Simulation summary

PET-OMat-S (machine-learned potential) predicts that Sc3RhAl3Sn2 [P-62m] has a volume of 19.8 Å³/atom.
HSE gives Hf2ZrTaSi2 [Fmm2] a volume of 18.0 Å³/atom.
PET-OMat-S (machine-learned potential) gives Ni2As [P4/nmm] a volume of 12.7 Å³/atom.
r²SCAN gives SrCaAuSb [I-4m2] a volume of 28.5 Å³/atom.
MACE-MPA-0 (machine-learned potential) predicts that chalcopyrite AgInTe2 (biaxial ε∥ = -0.8%, (100) plane) has a volume of 34.9 Å³/atom. Experiment gives unstrained AgInTe2 (I-42d) a volume of 33.02 Å³/atom (diffraction).
mBEEF predicts that rhombohedral BaTiO3 (biaxial ε∥ = +1%, (10-10) plane) has a volume of 13.4 Å³/atom. When unstrained BaTiO3 (R3m) is measured, the volume is 12.85 Å³/atom (diffraction).
Hartree-Fock predicts that Ga2Al2N3P [Cmm2] has a volume of 13.1 Å³/atom.
HSE predicts that TiRhAu [C2/c] has a volume of 15.4 Å³/atom.
r²SCAN predicts that InGaNAs [Pmn21] has a volume of 18.7 Å³/atom.
GGA-PBEsol gives AgCuPS4 [I-4] (-3% biaxial strain in the (001) plane) a volume of 20.5 Å³/atom.
DFT-LDA gives Hf3ZrCN3 [Pmmm] a volume of 11.5 Å³/atom.
SevenNet-0 (machine-learned potential) predicts that GaAlBAs3 [P3m1] (biaxial ε∥ = +1.5%, (0001) plane) has a volume of 20.4 Å³/atom.
AM05 predicts that CeCuGe [P63/mmc] has a volume of 19.6 Å³/atom. In the lab, it shows a volume of 20.97 Å³/atom (diffraction).
PBEsol+D3(BJ) gives ZnAl3 [Cmmm] a volume of 15.1 Å³/atom.
AM05 predicts that HfTiWSi6 [P2] has a volume of 14.1 Å³/atom.
PET-OMat-S (machine-learned potential) gives IrCuGaAl [Cmme] a volume of 13.8 Å³/atom.